Calculated properties

[r2SCAN] Ag2Cr2TiSe6(10-10) surface in P-31m, No. 162, 5.4 Å thin film: density of states within about 0.2 eV of the Fermi level = 0.231 states/eV per atom, spin polarisation near the Fermi level = 80.51 %, largest spin moment on one atom = 2.030 μB
[AM05] YPd2Si in P63/mmc: density of states within about 0.2 eV of the Fermi level = 0.468 states/eV per atom
[HSE06] NiCuAl(010) surface in Cmcm, No. 63, 5.9 Å thin film (remark: doubtful): density of states within about 0.2 eV of the Fermi level = 0.330 states/eV per atom
[PBEsol+SOC] CrMnAl2(110) surface in P4mm, No. 99, 4.1 Å thin film: density of states within about 0.2 eV of the Fermi level = 1.085 states/eV per atom, largest spin moment on one atom = 0.263 μB, largest orbital moment on one atom, in size = 0.004 μB
[MVS] ordered Mg1.5Zn0.5Au(101) surface in P4/mmm, No. 123, 9.4 Å thin film: density of states within about 0.2 eV of the Fermi level = 0.354 states/eV per atom
[MS-PBEl] Ca2LaY(110) surface in P4mm, No. 99, 7.9 Å thin film: density of states within about 0.2 eV of the Fermi level = 1.247 states/eV per atom
[PBEsol] ordered InP0.8As0.2(11-20) surface in R-3m, No. 166, 7.7 Å thin film (remark: doubtful): density of states within about 0.2 eV of the Fermi level = 0.377 states/eV per atom
[PBEsol] Au2SnBi(100) surface in Pmmn, No. 59, 8.8 Å thin film (remark: doubtful): density of states within about 0.2 eV of the Fermi level = 0.459 states/eV per atom
[HSE06] BaPt3 in R-3m, (11-20) surface, 9.1 Å film: density of states within about 0.2 eV of the Fermi level = 0.534 states/eV per atom
[PBEsol] Mn3Ge in Pm-3m, No. 221: density of states within about 0.2 eV of the Fermi level = 1.125 states/eV per atom, mean Fermi velocity = 1.857 10⁵ m/s, spin polarisation near the Fermi level = 63.16 %, largest spin moment on one atom = 1.688 μB; vs lab value: Mn3Ge (P63/mmc): ordered moment 2.5 μB (for Mn, roughly, at 100 K, by neutron diffraction, on a powder)
[PBEsol] BaAu2GaGe in P4/nmm, No. 129: density of states within about 0.2 eV of the Fermi level = 0.458 states/eV per atom
[HSE06] PdNi3 in R-3m, (10-10) surface, 5.9 Å film: density of states within about 0.2 eV of the Fermi level = 0.228 states/eV per atom, spin polarisation near the Fermi level = -7.25 %, largest spin moment on one atom = 1.252 μB
[HSE06] YIrSi(010) surface in Pnma, No. 62, 6.3 Å thin film: density of states within about 0.2 eV of the Fermi level = 0.427 states/eV per atom
[r2SCAN] Cu3In in I4/mmm: density of states within about 0.2 eV of the Fermi level = 0.261 states/eV per atom
[PBEsol+SOC] CoPt3 in Pmmm, No. 47: density of states within about 0.2 eV of the Fermi level = 1.234 states/eV per atom, largest spin moment on one atom = 1.945 μB, largest orbital moment on one atom, in size = 0.063 μB; vs lab value: CoPt3 (Cu3Au type, Pm-3m): ordered moment 1.64 μB (for Co, atomically ordered)
[PBEsol] orthorhombic GdNiO3(100) surface, 10.9 Å thin film: density of states within about 0.2 eV of the Fermi level = 0.311 states/eV per atom, spin polarisation near the Fermi level = -29.04 %, largest spin moment on one atom = 6.856 μB